When ScCu$_{2}$GaO$_{4}$ (P$\bar{3}$m1) is calculated with SevenNet-l3i5+D3(BJ) (machine-learned potential), the energy of formation is -1.84 eV per atom.
When Ca$_{2}$Fe$_{2}$Ge (C2) is calculated with PBE, the energy of formation is 0.02 eV per atom.
We ran r²SCAN on Sr$_{2}$WTeO$_{8}$ (I$\bar{4}$) and found that its energy of formation is -2.43 eV per atom.
We ran RPBE on Bi$_{2}$RuFeO$_{6}$ (R3) and found that its energy of formation is -0.93 eV per atom.
We ran PBE on Ba$_{2}$TiNbO$_{6}$ (P4/mmm) and found that its energy of formation is -2.97 eV per atom.
We ran rSCAN on TiWCu$_{6}$ (Pmm2) (remark: doubtful: it includes the strain energy of another functional's geometry) and found that its energy of formation is 0.15 eV per atom.
When Nb$_{2}$W$_{3}$C$_{2}$N$_{3}$ (Pm) is calculated with LDA, the energy of formation is -0.84 eV per atom.
We ran PET-OMat-S (machine-learned potential) on MgSc2S4 (Fd-3m) (started as I41/amd) and found that its energy of formation is -1.79 eV per atom.
We ran r²SCAN on Pt$_{4}$GeSi$_{3}$ (Pm) (remark: doubtful: it includes the strain energy of another functional's geometry) and found that its energy of formation is -0.63 eV per atom.
When silicon diselenide (Pa$\bar{3}$) is calculated with LDA, the energy of formation is -0.08 eV per atom. Experimentally, SiSe2 (Ibam) has a formation enthalpy of -180 kJ/mol (298 K, thermochemical tables).
When Hf$_{4}$CP$_{3}$ (Pmmm) is calculated with PBE, the energy of formation is -1.10 eV per atom.
When Zr$_{3}$Ge$_{3}$N$_{8}$ (R3) is calculated with PBE (remark: doubtful), the energy of formation is -0.59 eV per atom.